| Compound | Space group | Method | Result | observed |
|---|---|---|---|---|
| Sb2S3 | R-3m | r2SCAN+rVV10 | volume 24.4 Å³ per atom | Sb2S3 (Pnma): volume 24.33 Å³/atom (225 K, diffraction) |
| Ca5Hg7O12 | C2/c | r2SCAN0 | magnetic moment 0.00 μB per atom | - |